cubic AlCoMnTa [F-43m], (110) plane strained biaxially by +0.8% by PET-OMat-S+D3(BJ) (machine-learned potential) => E(ε) − E(0) 2.252 meV atom⁻¹, average in-plane stress (tensile positive) 3.463 GPa
monoclinic Sc6GeTe4S [C2/m] by PET-MAD-S 1.6 (machine-learned potential) => formation enthalpy -1.42 eV per atom
rhombohedral CdPb4S2Se3 [R3m], under 2 GPa by r²SCANh (remark: doubtful) => calculated band gap E_g 0.91 eV
tetragonal AlIr5 [P4/mmm] by DFT (r2SCAN) (remark: doubtful: the cell is unstable against strain in DFT) => stiffness matrix element C11 233.7 GPa, stiffness matrix element C12 368.3 GPa, stiffness matrix element C13 242.0 GPa, stiffness matrix element C33 501.3 GPa, stiffness matrix element C44 116.4 GPa
monoclinic Sc3Ca2O6 [C2/m] by DFT (PBEsol) => density of states N(E) averaged over approximately E_F ± 0.4 eV 0.251 states/eV per atom, Voigt–Reuss–Hill shear modulus 85.90 GPa, aggregate Young's modulus Y (VRH) 212.0 GPa, Poisson's ratio (Hill) 0.234, polycrystalline P-wave velocity 8.149 km/s, transverse wave speed c_T in a polycrystalline solid 4.801 km/s
BeCdHgTe3 [P3m1] by MACE-MPA-0 (machine-learned potential) (remark: without LO-TO splitting) => highest-frequency Γ mode without LO–TO splitting 445 1/cm
orthorhombic MgSrBaS2I2 [Cmcm] by PET-OMat-S (machine-learned potential) => formation enthalpy -1.79 eV per atom
tetragonal NiCaO [P42/mmc] by hybrid DFT (HSE06) => bulk modulus K 100 GPa
hexagonal SnZnTm [P63/mmc] by MACE-MPA-0 (machine-learned potential) => formation enthalpy -0.47 eV per atom
tetragonal Cu2USi2 [P4/nmm] by hybrid DFT (HSE06) => total magnetic moment per atom 0.43 Bohr magnetons per atom; vs experimental value: Cu2USi2 (I4/mmm): saturation moment per atom 0.31 μB (single crystal, 4.2 K, magnetisation)
monoclinic FeAl2Mg2S6 [C2/m] by PET-OMat-S (machine-learned potential) => wavenumber of the lowest-lying optical phonon at the Brillouin zone centre (negative if imaginary) 62.07 1/cm
monoclinic Mg2BaSi2O7 [C2/c], under uniaxial strain of -2% in the [100] direction by DFT (PBEsol) => static k value 9.8
tetragonal Al5CoIr4 [P4/mmm], (001) plane strained biaxially by +1.2% by MS2 => total magnetic moment per atom 0.06 Bohr magnetons per atom
Pt2SeO [P4/mmm] by MACE-MPA-0 (machine-learned potential) (remark: without LO-TO splitting) => highest-frequency Γ mode without LO–TO splitting 212 1/cm
triclinic C18H10Cl2 [P-1], under 6 GPa by rVV10 (remark: doubtful: the cell isn't fully relaxed) => direction-averaged hole mass m_h (harmonic mean) 1.797 m_e
hexagonal MnI3 [P63/mcm] by rev-vdW-DF2 => largest local spin magnetic moment μ_spin 3.706 μB
trigonal Cu3YP2 [P-3m1] by rev-vdW-DF2 => atomic volume 14.9 A^3/atom
pyrite-type SiN2, (001) plane strained biaxially by -2.4% by optB86b-vdW => direction-averaged hole mass m_h (harmonic mean) 0.732 m_e
zinc-blende BeS [F-43m] by DFT (PBEsol) => calculated minimum direct band gap 5.548 eV
tetragonal MoHf7 [P4/mmm] by hybrid DFT (HSE06) => atomic volume 21.9 A^3/atom
trigonal ZnCd2Mg3O6 [P3m1] by M06-SX => calculated minimum direct band gap 1.538 eV
rhombohedral Co8VY3 [R3m] by DFT (PBEsol) (remark: doubtful) => volumetric mass density 7.886 g/cm3, mean NN distance 2.548 angstrom, length of lattice vector a 4.893 angstrom, c-axis lattice parameter 24.05 angstrom, average nearest-neighbor distance at the 16-coordinate V site 2.865 angstrom
tetragonal Ir3PtZr2Si4 [P-4m2] by DFT (r2SCAN) => formation enthalpy -0.99 eV per atom
orthorhombic Hf2P3 [Cmcm] by DFT (PBEsol) => density of states N(E) averaged over approximately E_F ± 0.2 eV 0.388 states/eV per atom